Calculations on WTi₂SnS₈ (space group #12) with GGA-PBE yield a volume of 21.4 Å^3/atom.
Calculations on Li2FeNi3O8 (space group R-3m) (-1.5% uniaxial strain along [0001]) with GGA-PBEsol (remark: doubtful) yield a volume of 9.1 Å^3/atom.
As measured, RbCl (Fm-3m) has a volume of 35.60 Å³/atom (diffraction). With r²SCAN, we obtain for rock-salt RbCl (space group Fm-3m) a volume of 36.2 Å^3/atom.
Calculations on ordered WSe₀.₅Te₁.₅ (space group #6) with rev-vdW-DF2 yield a volume of 24.9 Å^3/atom.
Calculations on SnWS₄ (space group #74) (+1% equibiaxial strain in (001)) with GGA-PBE yield a volume of 24.1 Å^3/atom.
With SevenNet-l3i5 (machine-learned potential), we obtain for Hf₂Ta₂NbC₅ (space group #166) (+2% equibiaxial strain in (0001)) a volume of 12.1 Å^3/atom.
With GGA-PBE, we obtain for Co4Ti4Ge7 (space group I4/mmm) a volume of 14.1 Å^3/atom.
As measured, unstrained MnBi (P63/mmc) has a volume of 24.50 Å³/atom (diffraction). With rVV10, we obtain for MnBi (manganese bismuth) (space group #194) (-1.2% equibiaxial strain in (0001)) a volume of 23.4 Å^3/atom.
As measured, AgZn (Pm-3m) has a volume of 15.72 Å³/atom (diffraction). With GGA-PBE, we obtain for β′-AgZn (space group #221) a volume of 16.1 Å^3/atom.
Experiment gives WP (Pnma) a volume of 14.39 Å³/atom (diffraction). Calculations on WP (space group I41md) with MACE-MPA-0 (machine-learned potential) yield a volume of 14.2 Å^3/atom.
With GGA-PBEsol, we obtain for Pd₃Ga (space group #221) a volume of 14.4 Å^3/atom.
Calculations on TiTaO₄ (space group #119) with MACE-MPA-0 (machine-learned potential) yield a volume of 12.5 Å^3/atom.
With PET-MAD-S 1.6 (machine-learned potential), we obtain for K₂HgSiSe₄ (space group #82) a volume of 30.1 Å^3/atom.
Calculations on TiSi2O6 (space group C222) (+2% biaxial strain in the (001) plane) with GGA-PBE yield a volume of 16.2 Å^3/atom.
With MACE-MPA-0 (machine-learned potential), we obtain for Zn₆SeTe₅ (space group #156) a volume of 28.9 Å^3/atom.
With PBE+U, we obtain for AgTlCrO₃ (space group #62) a volume of 14.3 Å^3/atom.
With GGA-PBEsol, we obtain for FeCuSi₂ (space group #31) (under an applied pressure of 6 GPa) a volume of 11.6 Å^3/atom.
With PET-MAD-S 1.6 (machine-learned potential), we obtain for BaSrNiAsO₆ (space group #216) (uniaxial [001] strain of +3%) a volume of 11.7 Å^3/atom.
Calculations on BaZrS₃ (barium zirconium sulfide) (space group #194) with MACE-MPA-0 (machine-learned potential) yield a volume of 26.6 Å^3/atom.
With DFT-LDA, we obtain for CaGa2 (space group P6/mmm) (started as P-3m1) a volume of 20.5 Å^3/atom.
With PBE+D3(BJ), we obtain for ZnSiN₂ (zinc silicon nitride) (space group #160) (+0.8% equibiaxial strain in (0001)) a volume of 10.6 Å^3/atom.
Calculations on SrSnS₃ (space group #186) with GGA-PBE yield a volume of 26.6 Å^3/atom.
As measured, Ni2Ga3 (P-3m1) has a volume of 13.89 Å³/atom (diffraction). With PET-OMat-S (machine-learned potential), we obtain for Ni₂Ga₃ (space group #164) a volume of 14.1 Å^3/atom.
With GGA-PBE, we obtain for PtPdSi₂ (space group #31) a volume of 15.2 Å^3/atom.